Calculated properties

With r2SCAN+rVV10, we obtain for monoclinic C<sub>6</sub>H<sub>13</sub>Cl<sub>2</sub>NO<sub>5</sub> [P2<sub>1</sub>, #4] an electron effective mass of 11.00 m_e.
Calculations on orthorhombic C<sub>6</sub>H<sub>12</sub>Cl<sub>2</sub>GeSe<sub>2</sub> [Cmc2<sub>1</sub>, #36] with r2SCAN+rVV10 yield an electron occupation of the 4p subshell per selenium atom of 3.9, a VBM-referenced center of mass of the occupied Se 4p partial DOS of -3.59 eV, an electron occupation of the 3p subshell per chlorine atom of 5.5 and a VBM-referenced center of mass of the occupied Cl 3p partial DOS of -3.44 eV.
With r²SCAN, we obtain for tetragonal UPdPt<sub>6</sub> [P4/mmm, #123] a minimum Pt–Pt interatomic distance of 2.83 angstrom, a d<sub>NN</sub>(Pd–Pt) of 2.84 angstrom and a d<sub>NN</sub>(U–Pt) of 2.84 angstrom.
With r²SCAN, we obtain for tetragonal Ni<sub>15</sub>AlSn<sub>4</sub> [P4/mmm, #123] a calculated bandgap of 0.0 eV.
With r²SCAN, we obtain for monoclinic SrMnS<sub>2</sub> [P2<sub>1</sub>/c, #14] an E above hull of 31 meV/atom, an E<sub>coh</sub> of 4.49 eV per atom and a crystal density of 3.68 g/cc.
With r²SCAN, we obtain for Na3PaNp2S6 [C2/m] an atomic volume of 24 Å³/atom.
With r²SCAN, we obtain for monoclinic Yb<sub>2</sub>W<sub>2</sub>C<sub>3</sub> [C2/m, #12] a DOS at E<sub>F</sub> with SOC of 1.62 per eV per atom.
With r²SCAN, we obtain for monoclinic SrZn<sub>2</sub>F<sub>6</sub> [C2/m, #12] an elastic shear modulus of 23.3 GPa, a modulus of elasticity of 62.3 GPa, a Poisson's ratio of 0.34, a crystal density of 4.19 g/cc, an incompressibility K of 63.4 GPa and a universal elastic anisotropy (A<sub>U</sub>) of 1.7.
With r2SCAN+rVV10, we obtain for C20H12N4NiS8 [P-1] a DOS(E<sub>F</sub>) of 0.11 per eV per atom.
With r²SCAN, we obtain for rhombohedral Ce<sub>2</sub>Fe<sub>17</sub>H<sub>3</sub> [R-3m, #166] a d<sub>NN</sub>(Fe–H) of 1.89 angstrom, a minimum Fe–Fe interatomic distance of 2.40 angstrom and a d<sub>NN</sub>(Ce–H) of 2.50 angstrom.
Calculations on CrK2RbCl6 [P21/c] with r2SCAN+U+rVV10 yield a main component V<sub>zz</sub> of the EFG tensor at Rb of 2.02 ×10²¹ V/m², a Rb-site field-gradient asymmetry parameter of 0.76, an absolute value of the nuclear quadrupole coupling constant of rubidium of 6.51 MHz, a highest Rb NQR frequency of 3.55 MHz, a main component V<sub>zz</sub> of the EFG tensor at K of 1.26 ×10²¹ V/m² and a K-site field-gradient asymmetry parameter of 0.86.
Calculations on chopinite Mg3(PO4)2 [P21/c] with r²SCAN yield a ∂E<sub>g</sub>/∂p of 63.0 meV/GPa, a calculated slope of E<sub>g</sub> versus the natural logarithm of volume of -5.65 eV, a calculated hydrostatic deformation potential of the lowest direct gap (dE/d ln V) of -5.65 eV and an incompressibility K of 89.6 GPa. In experiments on it, the bulk modulus is 81.6 GPa (chopinite (Mg-sarcopside), Mg3(PO4)2-II, powder, 300 K, synchrotron energy-dispersive XRD).
With r²SCAN, we obtain for triclinic NaBaP<sub>3</sub>O<sub>9</sub>·3H<sub>2</sub>O [P-1, #2] an electron m* at 12° relative to [101] of 0.53 m_e, an electron m* at 13° relative to [1−10] of 0.54 m_e and an electron m* at 6° relative to [11−1] of 0.55 m_e.
Calculations on tetragonal Mg<sub>2</sub>Ir<sub>3</sub>PtSn<sub>4</sub> [P-4m2, #115] with r²SCAN yield an atomic volume of 20 Å³/atom.
With r²SCAN, we obtain for orthorhombic Hf<sub>2</sub>Sn [Cmmm, #65] a plasma frequency ω<sub>p</sub> of 3.34 eV, an rms band velocity at the Fermi level of 4.05 ×10⁵ m/s, a ρ<sub>0λ</sub> product of 19.1 ×10⁻¹⁶ Ω m², a lowest free-carrier plasma energy of 3.16 eV, a max. plasma freq. of 3.55 eV and a best-axis ρλ of 16.9 ×10⁻¹⁶ Ω m².
With r2SCAN+U, we obtain for rhombohedral La<sub>2</sub>CoPtO<sub>6</sub> [R-3, #148] an average La Bader charge of 2.16 e, an average Co Bader charge of 1.43 e, an average Pt Bader charge of 1.52 e and an average O Bader charge of -1.21 e.
With r2SCAN+rVV10, we obtain for monoclinic RbBeTiTe<sub>3</sub> [P2<sub>1</sub>/m, #11] an electron occupation of the 5p subshell per tellurium atom of 4.6 and a barycentre of the filled part of the Te 5p band referenced to the Fermi energy of -2.88 eV.
Calculations on tetragonal BaNiCuSb<sub>2</sub> [I-4m2, #119] with r²SCAN yield a heat of formation of -0.5 eV per atom.
Calculations on VFe3Pt4 [Pmma] with r²SCAN yield a ρ × λ (worst axis) of 17.4 ×10⁻¹⁶ Ω m² and a spin polarisation of the current of 39 %.
With r²SCAN, we obtain for Au2NiAl [P4/mmm] an Au 5d partial density of states at the Fermi level per eV per Au atom of 0.12, a Ni 3d partial density of states at the Fermi level per eV per Ni atom of 0.86 and an Al 3p partial density of states at the Fermi level per eV per Al atom of 0.44.
Calculations on PdTl2I2Cl2 [Pmm2] with r2SCAN+SOC yield an energy separation of the spin-split valence bands of 0.00 meV, a valence-band spin-splitting coefficient α of 0.08 eV Å, a spin-orbit-induced spin splitting in the conduction band of 16 meV and a SOC-induced spin-splitting parameter α (conduction band) of 0.14 eV Å.
With r2SCAN+rVV10, we obtain for LiTl2SnBr6 [P21/c] a ⟨V<sub>Bader</sub>⟩(Li) of 3.9 Å³, a ⟨V<sub>Bader</sub>⟩(Tl) of 31.2 Å³, a ⟨V<sub>Bader</sub>⟩(Sn) of 18.2 Å³ and a ⟨V<sub>Bader</sub>⟩(Br) of 36.0 Å³.
With r2SCAN+rVV10, we obtain for Fr3IF2 [Immm] a valence-band separation E<sub>v1</sub> − E<sub>v2</sub> of 0.02 eV.
With r2SCAN+rVV10, we obtain for orthorhombic TaSe<sub>2</sub>S [Cmcm, #63] a main component V<sub>zz</sub> of the EFG tensor at S of -4.19 ×10²¹ V/m², a S-site field-gradient asymmetry parameter of 0.06, an absolute value of the nuclear quadrupole coupling constant of sulfur of 7.03 MHz and a highest S NQR frequency of 3.52 MHz.
Calculations on Ra2ZnP2 [Ibam] with r2SCAN+rVV10 shifted to the HSE06 gap yield a calculated E<sub>onset</sub> − E<sub>g</sub> of 0.34 eV, an energy at which direct absorption first reaches 10 per micrometre of 2.34 eV, an optical absorption coefficient for vertical transitions at a wavelength of 589 nm of 4.2 per μm and a theoretical maximum power conversion efficiency of a 0.5 μm thick solar cell from direct absorption of 23.2 %.
Calculations on trigonal Li<sub>2</sub>CrO<sub>2</sub>F [P-3m1, #164] with r2SCAN+U yield an electron occupation of the 3d subshell per chromium atom of 4.1, a VBM-referenced center of mass of the occupied Cr 3d partial DOS of -2.26 eV, an electron occupation of the 2p subshell per oxygen atom of 5.1, a VBM-referenced center of mass of the occupied O 2p partial DOS of -3.55 eV, an electron occupation of the 2p subshell per fluorine atom of 5.8 and a VBM-referenced center of mass of the occupied F 2p partial DOS of -4.68 eV.
With r2SCAN+rVV10, we obtain for CsAgPmCl5 [C2/c] (remark: 4f levels left out) a calculated E<sub>g</sub>^dir of 3.66 eV.
With r2SCAN+rVV10, we obtain for trigonal MgCdSeS [P3m1, #156] an electron effective mass of 0.20 m_e.
With r²SCAN, we obtain for the 193Ir Mössbauer spectrum of La4IrAl [F-43m] an Ir Mössbauer shift δ (w.r.t. Ir metal) of 2.82 mm/s.
With r2SCAN+rVV10, we obtain for monoclinic Tl<sub>2</sub>ScSnSe<sub>4</sub> [P2/m, #10] a DOS at E<sub>F</sub> with SOC of 0.33 per eV per atom.
With r²SCAN, we obtain for orthorhombic Sc<sub>6</sub>Ag<sub>2</sub>Al [Immm, #71] a ρ × λ (worst axis) of 33.1 ×10⁻¹⁶ Ω m² and a spin polarisation of the current of 19 %.
Calculations on tetragonal MgNi<sub>4</sub>Zn<sub>3</sub> [P4/mmm, #123] with r²SCAN yield an electron occupation of the 3d subshell per nickel atom of 9.1, a barycentre of the filled part of the Ni 3d band referenced to the Fermi energy of -1.74 eV, an electron occupation of the 3d subshell per zinc atom of 10 and a barycentre of the filled part of the Zn 3d band referenced to the Fermi energy of -7.38 eV.